{"formula": "Au1 Cu5 I6", "sg": "P3m1, no. 156", "case": "(11-20)-plane biaxial strain: -2%", "xc": "PBEsol", "cell length a [angstrom]": 4.209, "c [angstrom]": 20.79, "ρ_calc [g/cm^3]": 6.503, "average nearest-neighbor distance ⟨dNN⟩ [angstrom]": 2.579, "minimum first-shell distance around Cu [angstrom]": 2.558, "d_max from Cu to its first coordination shell [angstrom]": 2.590}
{"formula": "Co1 O2 Pt1", "sg": "R-3m, no. 166", "xc": "r2SCAN", "cell length a [angstrom]": 2.824, "c [angstrom]": 17.84, "ρ_calc [g/cm^3]": 11.56, "average nearest-neighbor distance ⟨dNN⟩ [angstrom]": 1.924, "minimum first-shell distance around Pt [angstrom]": 2.003, "d_max from Pt to its first coordination shell [angstrom]": 2.003, "expt.": "a = 2.82, c = 17.8 Å (delafossite)"}
{"formula": "Li2AgIn", "sg": "F-43m", "xc": "PBE", "cell length a [angstrom]": 6.572, "ρ_calc [g/cm^3]": 5.537, "average nearest-neighbor distance ⟨dNN⟩ [angstrom]": 2.846, "expt.": "a = 6.58 Å (X-ray powder diffraction)"}
{"formula": "ordered ScGa0.5Al0.5O3", "sg": "R3, no. 146", "case": "pressure: 7.5 GPa", "xc": "PBEsol", "cell length a [angstrom]": 5.078, "c [angstrom]": 13.20, "ρ_calc [g/cm^3]": 4.779, "average nearest-neighbor distance ⟨dNN⟩ [angstrom]": 1.917, "minimum first-shell distance around Al [angstrom]": 1.860, "d_max from Al to its first coordination shell [angstrom]": 1.947}
{"formula": "Bi1 Li2 P1 Pb1", "sg": "P4mm, no. 99", "xc": "PBEsol", "remark": "doubtful", "cell length a [angstrom]": 3.728, "c [angstrom]": 8.553, "average of the 5 shortest interatomic distances from the Bi site [angstrom]": 3.069}
{"formula": "ordered W0.5Mo0.5S2", "case": "2D form, uniaxially strained by +0.8% along a shortest lattice vector", "xc": "PBEsol", "cell length a [angstrom]": 3.169, "unit cell dimension b [angstrom]": 5.436, "average nearest-neighbor distance ⟨dNN⟩ [angstrom]": 2.392, "separation of the outermost nuclei along the surface normal [angstrom]": 3.117, "minimum first-shell distance around Mo [angstrom]": 2.396, "d_max from Mo to its first coordination shell [angstrom]": 2.397}
{"formula": "Co4 Si5 Zr2", "sg": "Ibam, no. 72", "xc": "PBE", "cell length a [angstrom]": 7.392, "unit cell dimension b [angstrom]": 15.57, "c [angstrom]": 5.106}
{"formula": "Nb1 P1", "sg": "I41md, no. 109", "case": "(001)-plane biaxial strain: -2%", "xc": "PBEsol", "cell length a [angstrom]": 3.253, "c [angstrom]": 11.52, "ρ_calc [g/cm^3]": 6.750, "average nearest-neighbor distance ⟨dNN⟩ [angstrom]": 2.497, "minimum first-shell distance around Nb [angstrom]": 2.497, "d_max from Nb to its first coordination shell [angstrom]": 2.507, "expt.": "unstrained Nb1 P1 (Nb1 P1 type, room-temperature phase, I41md): a = 3.325, c = 11.38 Å; unstrained Nb1 P1 (tetragonal, I41md): density = 6.5 g/cm³ (298 K)"}
{"formula": "BiNbBr8", "sg": "C2/m", "case": "-1.5% biaxial strain in the (001) plane", "xc": "PBE+D3(BJ)", "cell length a [angstrom]": 11.90, "unit cell dimension b [angstrom]": 7.919, "c [angstrom]": 8.837, "ρ_calc [g/cm^3]": 4.958, "average nearest-neighbor distance ⟨dNN⟩ [angstrom]": 2.605, "minimum first-shell distance around Bi [angstrom]": 2.767}
{"formula": "ordered HfTa0.5Nb0.5C2", "sg": "C2/m, no. 12", "case": "(001)-plane biaxial strain: +1.5%", "xc": "r2SCAN", "cell length a [angstrom]": 10.85, "unit cell dimension b [angstrom]": 3.259, "c [angstrom]": 5.527, "ρ_calc [g/cm^3]": 11.72, "average nearest-neighbor distance ⟨dNN⟩ [angstrom]": 2.257, "minimum first-shell distance around Ta [angstrom]": 2.239}
{"formula": "Ag1 Br2 Cu1", "sg": "P3m1, no. 156", "case": "(0001)-plane biaxial strain: +1%", "xc": "PBE", "cell length a [angstrom]": 4.215, "c [angstrom]": 7.086, "ρ_calc [g/cm^3]": 5.044, "average nearest-neighbor distance ⟨dNN⟩ [angstrom]": 2.542, "minimum first-shell distance around Cu [angstrom]": 2.472, "d_max from Cu to its first coordination shell [angstrom]": 2.535}
{"formula": "ordered SnZr0.5Ti0.5O3", "sg": "Pmm2, no. 25", "case": "+3% strain applied along the [010] axis", "xc": "r2SCAN", "cell length a [angstrom]": 3.953, "unit cell dimension b [angstrom]": 8.083, "c [angstrom]": 4.339, "ρ_calc [g/cm^3]": 5.659, "average nearest-neighbor distance ⟨dNN⟩ [angstrom]": 2.006, "minimum first-shell distance around O [angstrom]": 1.726}